DFT results

formula  space group  system  theory  remark  result  expt.
HfTe3 (hafnium tritelluride)  No. 11  scheme: MBD-FI, parts: layers  HSE06+MBD-FI  -  E_exf (HSE06+MBD-FI) 24.2 meV/Å^2  -
Sc7In2B10Bi  P3m1  -  DFT-r2SCAN  -  average volume per atom 13.6 A^3/atom  -
Ac2S7Si2  No. 92  -  DFT-HSE06  -  average volume per atom 26.5 A^3/atom  -
O20SbTi6Zr3  No. 3  -  DD-r2SCANH with spin-orbit coupling  -  DD-r2SCANH minimum direct gap minus fundamental gap 0.37 eV  -
Sc2Co2In  P4/mbm  -  DFT-r2SCAN  the magnetic order is undecided  max. atomic moment 1.45 μ_B; saturation magnetization 0.25 T; absolute spin polarisation at the Fermi level 41 %; FM stabilisation energy against the most favourable competing order 4 meV per magnetic atom  -
Ga16SbY7  No. 8  (201) slab  DFT-r2SCAN  -  surface energy γ 1.01 J/m2  -
Co2PSi  No. 12  -  DFT-r2SCAN  -  calculated density 6.35 g/cm3; formation energy with respect to competing phases 161 meV per atom; E_coh per atom 4.73 eV/atom; N(EF) 0.31 per eV per atom  -
Ca13O48Pb2Tc2Ti15  No. 1  -  DFT-r2SCAN  -  formation energy per atom -3.17 eV/atom  -
Bi17GdSSe18Te17  No. 8  -  r2SCAN+rVV10  the magnetic order is undecided  max. atomic moment 6.99 μ_B; saturation magnetization 0.05 T; FM stabilisation energy against the most favourable competing order 0.0 meV per magnetic atom  -
Al7As6LiS2  No. 115  -  r2SCAN+rVV10  -  net spin moment 0.00 μ_B/atom  -
GeMn2Te4  No. 62  -  r2SCAN+rVV10  -  formation energy per atom -0.32 eV/atom  -
Fe5Sb4Ti4  No. 215  -  DFT-r2SCAN  -  incompressibility 122 GPa  -
Dy14In2O25  No. 1  -  DFT-r2SCAN  -  EST(h⁺) 1.14 eV; position of the hole polaron level relative to the valence band edge 2.50 eV  -
La2Pt6Si  No. 99  -  DFT (LDA)  -  incompressibility 176 GPa  -
AsN47W24  No. 1  (-111) slab  DFT-r2SCAN  may be polar  surface energy γ 1.54 J/m2  -
MgGa2Te4  I-4  -  DFT-HSE06  -  formation energy per atom -0.61 eV/atom  -
Ge3Ru2Tm3  No. 63  -  DFT-r2SCAN  4f moments left out  net spin moment 0.00 μ_B/atom  -
Y2HfN3  P-3m1  -  DFT-r2SCAN  -  average volume per atom 13.4 A^3/atom  -
BeCHF2  No. 164  -  r2SCAN+rVV10  -  calculated density 1.97 g/cm3; formation energy with respect to competing phases 34 meV per atom; E_coh per atom 5.29 eV/atom  -
Cs3Ni2STe3Tl  No. 4  -  DFT-r2SCAN  -  average volume per atom 33.5 A^3/atom  -
CoGa3  Cmmm  -  DFT-r2SCAN  -  incompressibility 109 GPa  -
Ga4As2O9  Pmna  -  DFT-r2SCAN  -  net spin moment 0.00 μ_B/atom  -
Cs6Ga4LiNbS12  No. 5  -  DFT-HSE06  -  calculated Eg (with SOC) 3.54 eV  -
Al8Au3  No. 65  (041) slab  DFT-r2SCAN  -  work function Φ 4.26 eV  -
Ca23InPaW7O48  P-1  -  r2SCANh  -  net spin moment 0.00 μ_B/atom  -
Mg2ZrTiN4  P2/m  -  r2SCAN+rVV10  -  G-modulus 153 GPa; Young's modulus of elasticity 368 GPa  -
AgAsS2  P-1  no spin  r2SCAN+rVV10  -  average volume per atom 22.2 A^3/atom  AgAsS2 (R-3): volume = 21.44 Å³/atom (diffraction)
GaZr3  No. 51  (118) slab  DFT-r2SCAN  -  work function Φ 4.04 eV  -
B2GaMo2  No. 127  (210) slab  DFT-r2SCAN  -  work function Φ 4.69 eV  -
CsGe12Hf12Sb8Te4  No. 69  -  r2SCAN+rVV10  -  net spin moment 0.00 μ_B/atom  -
Zn(OH)F (zinc hydroxyfluoride)  No. 62  (111) slab  DFT-r2SCAN  -  surface energy γ 0.60 J/m2  -
Ag4Ge3H12I12P4Sn  No. 1  -  DFT-HSE06  -  net spin moment 0.00 μ_B/atom  -